Calculated properties

Q: What does r²SCAN+rVV10 give for STeZn2 (space group P3m1)?
A: The volume is 24 Å³/atom.

Task: estimate the r²SCAN (on a learned potential's structures, which DFT didn't relax again where its forces were small, with any size correction from that potential's own relaxations) result for NO6Ta3 (space group Cm) (remark: here with no correction for the supercell's size).
Answer: migration barrier for O by vacancies along the easiest path 0.94 eV

Task: estimate the PBE0 result for MgHfO3 (space group R3c).
Answer: theoretical least direct gap 7.66 eV, density 7.32 g/cm³ and energy above competing phases 30 meV/atom

Q: What does r²SCAN give for a Sb3SnZr5(10-10) slab (space group P63/mcm)?
A: The surface energy is 1.1 J/m2.

Q: What does GGA-PBEsol give for the (01-11) surface of Ni2Ga2Ge (space group P-3m1) (no spin)?
A: The work function is 4.3 eV.

Task: estimate the r²SCAN+rVV10 result for beta-gallium(II) sulfide.
Answer: volume 22 Å³/atom
In experiments on GaS (P63/mmc), the volume is 21.57 Å³/atom (diffraction).

Q: What does r²SCAN+rVV10 give for O4SnZr (space group Cmmm)?
A: The density is 6.10 g/cm³, the energy above competing phases is 48 meV/atom and the cohesive energy is 6.30 eV/atom.

Q: What does r²SCAN give for boron at an interstitial site (B(i)) in tetragonal cadmium diphosphide (remark: with the framework broken)?
A: The binding energy of one added B atom is -2.12 eV.

Q: What does HSE give for defect chalcopyrite cadmium gallium selenide?
A: The theoretical band gap is 2.4 eV.
When it is measured, the band gap is 2.43 eV (defect chalcopyrite, 298 K).

Q: What does G0W0 with the Bethe-Salpeter equation (from r²SCAN) give for Ga2GeO5 (space group Pnnm)?
A: The theoretical optical gap by G0W0 and the Bethe-Salpeter equation is 4.95 eV, the energy of the lowest direct exciton by G0W0 and the Bethe-Salpeter equation is 4.95 eV and the theoretical binding energy of the exciton that the optical gap counts is 0.41 eV.

Q: What does r²SCAN give for BKLi2O3 (space group Pmmn)?
A: The net moment is 0.0 μB/atom.

Task: estimate the G₀W₀@r²SCAN (with r²SCAN's spin-orbit coupling added) result for As4Si3 (space group I-42m).
Answer: theoretical least direct gap by G0W0 with spin-orbit coupling 1.27 eV and theoretical excess of the least direct gap over the band gap by G0W0 with spin-orbit coupling 0.37 eV

Q: What does r²SCAN give for a PdSiSr(10-12) slab (space group P63/mmc)?
A: The work function is 3.4 eV.

Task: estimate the r²SCAN result for a GaGeZr(010) slab (space group Cmcm).
Answer: adsorption energy of H by r2SCAN 0.22 eV, adsorption energy of O by r2SCAN -0.17 eV and adsorption energy of H less that of O by r2SCAN 0.39 eV

Task: estimate the r²SCAN result for Rh2Si2Tb (space group I4/mmm).
Answer: volume 16 Å³/atom
In experiments on it, the volume is 16.16 Å³/atom (diffraction).

Q: What does r²SCAN give for Mn2NZn (space group P21/m)?
A: The energy of the cheapest swap of two unlike atoms is 1.63 eV.

Q: What does r²SCAN give for a Ba6O8Th(210) slab (space group Fm-3m)?
A: The surface energy is 0.7 J/m2.

Task: estimate the HSE result for Ag2MgGeSe4 (space group I-4).
Answer: theoretical band gap 1.6 eV

Q: What does G₀W₀@r²SCAN give for aluminum monoxycarbide (space group P63mc)?
A: The theoretical band gap by G0W0 is 3.09 eV.

Q: What does r²SCAN give for LaO11Sr2Ta3 (space group Immm)?
A: The theoretical band gap is 3.6 eV.

Q: What does HSE give for CuMnNaSe2 (space group P3m1)?
A: The theoretical least direct gap is 1.84 eV.

Task: estimate the GGA-PBEsol result for Ba7O32ScW8 (space group P1).
Answer: bulk modulus 59 GPa

Task: estimate the r²SCAN result for the (112) surface of Ni2As (space group Cmc21) (no spin).
Answer: surface energy 1.3 J/m2

Task: estimate the r²SCAN result for a La2PbTe4(110) slab (space group I-42d).
Answer: surface energy 0.4 J/m2